DFT results

Y$_{2}$CuAl (P4/mmm) | PET-OMat-S (machine-learned potential) (remark: without LO-TO splitting) | highest optical phonon frequency at Γ: 240 cm-1
YTe (P63/mmc) | SCAN | theoretical band gap: 0.0 eV [expt.: YTe (Fm-3m): band gap = 0 eV (a metal, no gap)]
YZr8 (P6/mmm) | HSE06 (remark: doubtful: it includes the strain energy of another functional's geometry) | enthalpy of formation: 0.0 eV per atom
Ga4Al2N5As (Cm) | PET-OMAD-S (machine-learned potential) (remark: without LO-TO splitting) | highest optical phonon frequency at Γ: 729 cm-1
CH3Cl3Sn (Pnma), at 3 GPa | HSE06+D3 | longest H bond length in the first coordination shell: 1.084 Å | volume change: -22.80 %
zirconium trisulfide (P2$_{1}$/m), shear strain of +2.25% between the [001] and [010] directions | GFN1-xTB (tight binding) (remark: doubtful: it relaxed to a cell whose proportions differ from the given one's by over 8%) | harmonic mean of the directional hole effective masses: 1.380 m_e | energy relative to the unstrained structure: 1.050 meV per atom | shearing stress: 0.781 GPa [expt.: unstrained ZrS3 (P21/m): hole mass = 0.49 m_e (along a, nano-ARPES)]
WGeO4 (Pnna), -1% biaxial strain in the (001) plane | PET-MAD-S 1.6 (machine-learned potential) | V/N: 13 Å³ per atom
Ga$_{6}$AsSb$_{5}$ (Pmm2) | PET-OMat-S (machine-learned potential) | enthalpy of formation: -0.2 eV per atom
C$_{16}$H$_{6}$Cl$_{2}$N$_{4}$ (P2$_{1}$/c), under an applied pressure of 4 GPa | r2SCAN+D3(BJ) | lowest zone-center optical phonon frequency (negative if imaginary): 29.15 cm-1
U2Ni2In (P4/mbm), +2.4% biaxial strain in the (001) plane, other dimensions held | LDA | N(E) within ~0.2 eV of E$_{F}$: 2.552 states/eV per atom | electron spin polarization in an energy window around E$_{F}$: 70.67 % | maximum site-projected spin moment: 0.990 Bohr magnetons
high-temperature barium metasilicate | HSE06 | theoretical minimum vertical band gap: 6.424 eV
Mo$_{6}$SnSi (P4/mmm) | PBEsol | bulk modulus B: 240 GPa
Pb$_{3}$Ni$_{2}$Se$_{5}$ (Cmmm) | PBEsol+DMFT | maximum dynamically screened moment of a d shell in the paramagnetic state: 1.000 Bohr magnetons | largest instantaneous d-shell magnetic moment: 1.189 Bohr magnetons
Cd$_{6}$STe$_{5}$ (P3m1) | PBEsol (remark: without LO-TO splitting) | highest optical phonon frequency at Γ: 269 cm-1
PbSi$_{5}$C$_{3}$Ge$_{3}$ (P3m1), keeping the SnSi$_{5}$C$_{3}$Ge$_{3}$ lattice | PBEsol (remark: doubtful) | N(E) within ~0.4 eV of E$_{F}$: 0.291 states/eV per atom
La$_{2}$Pt$_{2}$Pd$_{4}$B (I4/mmm), under biaxial strain of -1% in the (001) plane | PET-MAD-S 1.6 (machine-learned potential) | V/N: 17 Å³ per atom
CsNbN$_{2}$ (Fd$\bar{3}$m) | optB88-vdW | V/N: 22 Å³ per atom
SrPdAl$_{2}$ (P2$_{1}$/m) | HSE06 | theoretical band gap: 0.0 eV
PtAg$_{3}$ (Pm$\bar{3}$m), under an applied pressure of 12 GPa | PET-OMat-S (machine-learned potential) | V/N: 16 Å³ per atom
Ru$_{6}$Cu$_{2}$IrCo$_{6}$ (Cm), [001] axis strained uniaxially by +1.6% | HISS (remark: not the ground state) | magnetic moment: 1.5 μB/atom
γ-molybdenum monocarbide (P$\bar{6}$m2) | PET-OMat-S (machine-learned potential) | arithmetic mean of the Voigt and Reuss shear moduli: 228.4 GPa | VRH Young's modulus: 562.0 GPa | C11: 617.1 GPa | C12: 190.7 GPa | C13: 171.2 GPa | C33: 849.7 GPa
RbLiIrF$_{6}$ (P312) | SevenNet-0 (machine-learned potential) | enthalpy of formation: -2.2 eV per atom
V$_{2}$MnIr$_{9}$ (P4/mmm) | HSE06 (remark: not the ground state) | enthalpy of formation: -0.5 eV per atom
A15 V$_{3}$Pd, [111] axis strained uniaxially by +0.5% | r2SCAN | N(E) within ~0.2 eV of E$_{F}$: 1.503 states/eV per atom | energy relative to the unstrained structure: 0.199 meV per atom | axial stress under uniaxial loading (tensile positive): 0.940 GPa